First-principles data

Formula	Symmetry	Theory	Volume [Å³ per atom]	experimental value
CoHg2	P4/mmm	DFT-r2SCAN	20	-
As4 Be4 Na1	#65	r2SCAN+rVV10	18	-
B1 Ir3 Pt1	#156	DFT-r2SCAN	13	-
Ga1 Ge1 P3 Zn1	#8	DFT-HSE06	20	-
C10 N20 Sr4 Zr3	#18	DFT-r2SCAN	16	-
BaCO3	R3m	optB86b-vdW	15	BaCO3 (Pnma): volume 15.19 Å³/atom (diffraction)
Co1 P1 Sc1	#62	DFT-r2SCAN	14	-
YAlS3	Ama2	r2SCAN+rVV10	25	-
Cs1 H1 S1	#129	DFT-r2SCAN	27	-
Br6 Rb2 S1	#225	r2SCAN+rVV10	31	-
Hg1 Pt3 Tl2	#191	DFT-r2SCAN	22	-
Ba1 Bi1 Na1	#189	r2SCAN+rVV10	36	volume 36.16 Å³/atom (diffraction)
ScAl3O6	P1	DFT-r2SCAN	14	-
O14 Rb3 V5	#157	r2SCAN+rVV10	15	volume 15.76 Å³/atom (296 K, diffraction)
I2 K1 O6 Rb1	#14	DFT-r2SCAN	20	-
C1 Nb1	#194	DFT-r2SCAN	11	C1 Nb1 (Fm-3m): volume 11.16 Å³/atom (diffraction)
C1 Ru3 Sc1	#221	r2SCAN+rVV10	13	-
Ba4 I6 O1	#186	r2SCAN+rVV10	39	volume 38.89 Å³/atom (150 K, diffraction)
Cd1 Cl1 I1	#156	r2SCAN+rVV10	30	-
Te3 Tl2	#62	DFT-r2SCAN	36	Te3 Tl2 (Cc): volume 32.91 Å³/atom (diffraction)
Ca1 Sn2	#164	DFT-r2SCAN	30	-
Tl2ThSnTe4	Imma	r2SCAN+rVV10	36	-
B1 Be1 Sc1	#187	r2SCAN+rVV10	12	-
In1 Li1 Lu2	#225	DFT-r2SCAN	24	-
Ca2 O10 Si3 Zr1	#2	DFT-r2SCAN	11	-
L12 Mg₃In	-	DFT-r2SCAN	22	-
Bi2 Pb1 Po4	#166	r2SCAN+rVV10	37	-
In1 Te1	#160	DFT-HSE06	39	In1 Te1 (Fm-3m): volume 29.22 Å³/atom (diffraction)
Ag1 Cs1 I2	#63	r2SCAN+rVV10	40	-
Sc1 Sn3	#63	DFT-PBEsol	24	-
Ba2 Br1 F5 Sn1	#99	DFT-r2SCAN	20	-
In1 Rh1 Tb1	#189	DFT-r2SCAN	21	volume 21.02 Å³/atom (diffraction)